DFT results

PBEsol predicts that NaCa2TaO5 in #71 has an atomic volume of 13.9 A^3/atom.
r2SCAN predicts that ordered Mg0.25Zn0.75O in #215 (-3% uniaxial strain along [001]) has a strain energy Es of 1.847 meV per atom and a stress along the uniaxial loading direction (positive for tension) of -1.540 GPa.
PET-OMat-S (machine-learned potential) gives TiFeNiAl in #216 an atomic volume of 12.5 A^3/atom.
MS-B86bl predicts that VPbO2 in R-3m (+3% uniaxial strain along [1-100], other dimensions held) has a DOS within ~0.2 eV of EF of 0.473 states/eV per atom, a Fermi velocity averaged over the Fermi surface of 3.348 10⁵ m/s, a spin polarisation near the Fermi level of 84.49 % and a largest local spin magnetic moment μ_spin of 1.772 Bohr magnetons.
r2SCAN predicts that ScGeIO6 in #149 (on the lattice of ScPbIO6) has a lowest zone-centre optic mode frequency (negative when imaginary) of -173.8 cm-1.
In experiments on Al4C3 (R-3m), the formation enthalpy is -223.4 kJ/mol, or -0.3308 eV/atom (powder, 298.15 K, oxygen bomb combustion calorimetry). r2SCAN-L gives rhombohedral aluminium carbide a formation energy of -0.26 eV per atom.
r2SCAN predicts that Li2PbGeS3Se in #8 (+1% biaxial strain in the (010) plane) has an a-axis length of 8.091 Å, a b-axis lattice constant of 9.181 Å, a cell length c of 6.199 Å, a mass per unit volume of 4.407 g/cm3, an avg. NN distance rNN of 2.377 Å and a distance from lithium to the closest atom in its first coordination shell of 2.434 Å.
r2SCAN gives Cu2HgSiS4 in #121 a shear modulus (VRH average) of 30.75 GPa, a Young's modulus (Voigt–Reuss–Hill average) of 81.89 GPa, a c11 of 109.6 GPa, a c12 of 70.47 GPa and a c13 of 67.07 GPa.
r2SCAN+rVV10 predicts that B2 cobalt aluminide (+3% shear strain between [001] and [110]) has a DOS within ~0.2 eV of EF of 0.394 states/eV per atom, a Fermi velocity averaged over the Fermi surface of 3.169 10⁵ m/s, a strain energy Es of 5.125 meV per atom and a shear stress of 4.958 GPa.
Experiment gives CoS2 (Pa-3) a net moment of 0.31 μB/atom (from the magnetisation, on a single crystal). LDA predicts that marcasite cobalt disulfide has a magnetic moment of 0.00 μB/atom.
PET-MAD-S 1.6 (machine-learned potential) predicts that K2HfH6 in #189 (+0.5% biaxial strain in the (0001) plane) has an atomic volume of 12.4 A^3/atom.
PBEsol gives Al6N5P in #157 a c33 of 318.4 GPa, a c44 of 87.34 GPa, a VRH Poisson's ratio of 0.264, a longitudinal wave speed cL in a polycrystal of 9.841 km s⁻¹, a polycrystalline transverse sound velocity of 5.570 km s⁻¹ and a Debye temperature (elastic) of 811.8 K.
PET-OMat-S (machine-learned potential) gives Sn3PbS3Se in #47 a formation energy of -0.45 eV per atom.
r2SCAN predicts that MgSc2GeO6 in #164 (+0.8% biaxial strain in the (0001) plane) (remark: doubtful: differences from other cells or methods may come from unequal k-meshes, smearings or other settings; without LO-TO splitting) has a top zone-centre optical mode of 787 cm-1.
r2SCAN predicts that Sr2HfAlO6 in #225 has an atomic volume of 12.3 A^3/atom.
PBEsol predicts that Al7P4Sb3 in #146 has a c33 of 135.5 GPa, a c44 of 33.10 GPa, a VRH Poisson's ratio of 0.274, a Vickers hardness (empirical model) of 5.625 GPa, a longitudinal wave speed cL in a polycrystal of 5.949 km s⁻¹ and a polycrystalline transverse sound velocity of 3.317 km s⁻¹.
MACE-MPA-0+D3(BJ) (machine-learned potential) gives CuAlTe2 in I-42d (+3% biaxial strain in the (100) plane, other dimensions held) a strain energy Es of 17.51 meV per atom and an average in-plane stress (tensile positive) of 3.219 GPa.
HSE06+D3 gives SrOBr in #12 a lowest zone-centre optic mode frequency (negative when imaginary) of 58.48 cm-1.
HSE06 predicts that V3Se2 in I4/mmm has a DOS within ~0.4 eV of EF of 0.572 states/eV per atom.
r2SCAN gives WMo5 in #12 an a-axis length of 9.457 Å, a b-axis lattice constant of 4.461 Å, a cell length c of 5.467 Å, a mass per unit volume of 11.71 g/cm3, an avg. NN distance rNN of 2.728 Å and a β angle of the conventional unit cell of 125.3 degrees.
PBEsol gives Sr3Al2O6 in I4/mmm (-0.8% biaxial strain in the (001) plane) a strain energy Es of 1.803 meV per atom and an average in-plane stress (tensile positive) of -2.619 GPa.
HSE06 gives Pt2Mo-type MoNi2 (-4.5% biaxial strain in the (001) plane) a lowest zone-centre optic mode frequency (negative when imaginary) of 184.3 cm-1.
SCAN+rVV10 gives K2Li2TiTe4 in C222 a calculated lowest direct band-gap energy E_dir of 1.253 eV.
r2SCAN gives VNiPt2 in #123 a DOS within ~0.2 eV of EF of 0.877 states/eV per atom, a Fermi velocity averaged over the Fermi surface of 2.642 10⁵ m/s, a spin polarisation near the Fermi level of 88.48 % and a largest local spin magnetic moment μ_spin of 1.652 Bohr magnetons.